* CaCu5 (P6/mmm): LDA volume 14.0 Å³/atom
* δ-AuSn (P6₃/mmc), +2% biaxial strain in the (11-20) plane: PBEsol volume 22.8 Å³/atom [measured: unstrained AuSn (P63/mmc): volume = 22.35 Å³/atom (diffraction)]
* BeZnSe2 (P3m1): PET-MAD-S 1.6 (machine-learned potential) volume 20.0 Å³/atom
* β-Sn (I41/amd), at 2 GPa: GFN1-xTB (tight binding) volume 21.8 Å³/atom [measured: Sn (I41/amd) at ambient pressure: volume = 27.06 Å³/atom (298 K, diffraction)]
* Ta₂WN₃ (P6̄2m): r²SCAN volume 11.2 Å³/atom
* erlichmanite (osmium disulfide): PBE volume 15.1 Å³/atom [measured: volume = 14.79 Å³/atom (diffraction)]
* LiScS₂ (R3̄m): PBEsol volume 17.3 Å³/atom
* half-Heusler LiAlGe: SCAN volume 17.8 Å³/atom [measured: volume = 17.81 Å³/atom (293 K, diffraction)]
* YCo2B2 (I4/mmm): PBEsol volume 11.4 Å³/atom [measured: volume = 11.84 Å³/atom (diffraction)]
* MoTaW₂ (P4/mmm): LAK volume 16.9 Å³/atom
* Ni₃Cu₃Sn₂ (P6̄m2): PBE volume 14.1 Å³/atom
* NaCl-type scandium bismuthide: LDA volume 25.3 Å³/atom